Calculated properties

Our DFT code (r²SCAN) predicts that silicon-doped BP with a dopant concentration of 10^20.1 cm⁻³, grown at 1100 °C and anion share 0 has a log10 hole carrier concentration (cm-3) of 20.09, an acceptor level measured from the valence-band edge of 0.0762 eV, a common logarithm of the solubility per cubic centimeter of 19.48 and a supersaturation Δμ of 0.341 eV. Our DFT code (r²SCAN) predicts that zinc-doped GaP with a dopant concentration of 10^19.45 cm⁻³, annealed at 550 °C after growth at 845 °C, an anion share of 0.5 and a hydrogen partial pressure of 10^0 bar has a log10 hole carrier concentration (cm-3) of 19.45, an acceptor level measured from the valence-band edge of 0.0431 eV and a supersaturation Δμ of -0.301 eV. r²SCAN+D4 predicts that copper(I) bromide-IV [P4/nmm] has a net spin moment of 0.00 μ_B/atom. r²SCAN+rVV10 predicts that the (110) surface of MoNi4 [I4/m] (no spin) has a surface formation energy of 3.19 J/m2. r2SCAN meta-GGA predicts that LaRu2P [Cmcm] has an atomic volume of 18.2 Å^3/atom. r²SCAN+rVV10 gives the (331) surface plane of fluorite-type scandium dihydride [Fm-3m] a surface formation energy of 1.40 J/m2. VASP (PBEsol with hybrid band edges) gives magnesium-doped GaN containing 25 mol% AlN, with a dopant concentration of 10^16 cm⁻³, after growth in 10^0 bar of hydrogen at 1050 °C and anion share 1 (remark: hydrogen from H2 or its compound with the anion, whichever gives it the lower chemical potential) an acceptor level measured from the valence-band edge of 0.702 eV. HSE06+D3 predicts that InSiS3 [C2/m] has a net spin moment of 0.00 μ_B/atom. Our DFT code (PBEsol) predicts that HfO2: monoclinic HfO2 with 1 O and 4 H added, in charge state +2, structure 7d318e has an E_rel (start = 0) of -0.44 eV. G₀W₀@r²SCAN gives TlBi2O4Cl [P4/mmm] a theoretical G₀W₀ gap of 2.41 eV. r²SCAN+rVV10, against HSE06's band edges gives the H_{i} defect in CsCu3S2 [P-3m1] a donor ionization energy of 2.22 eV, an interstitial hydrogen acceptor energy E_A − E_V of 1.56 eV and an ionization energy of the deepest defect level, measured from the nearer band edge of 1.04 eV. VASP (PBEsol with hybrid band edges) gives GeSi grown at 720 °C with 50% Si and Ga doping of 10^19.6 cm⁻³ a log10 hole carrier concentration (cm-3) of 19.60, an acceptor level measured from the valence-band edge of 0.0256 eV and a supersaturation Δμ of -0.138 eV. DFT (PBE) gives Ba3Cu2Au2 [Imm2] a theoretical density of 7.12 g/cm^3, an energy above the convex hull of competing phases of 38 meV atom⁻¹, a cohesive energy of the solid of 3.10 eV per atom and an electronic DOS g(E_F) of 0.68 per eV per atom. HSE06 hybrid DFT predicts that Bi(IO3)2Cl [C2] has a theoretical VBM–CBM gap of 3.84 eV. r2SCAN meta-GGA gives LaMg3 [Fm-3m] an atomic volume of 26.4 Å^3/atom. In experiments on it, the volume is 26.29 Å³/atom (diffraction). r2SCAN meta-GGA gives NbGeAs [P4/nmm] a net spin moment of 0.00 μ_B/atom.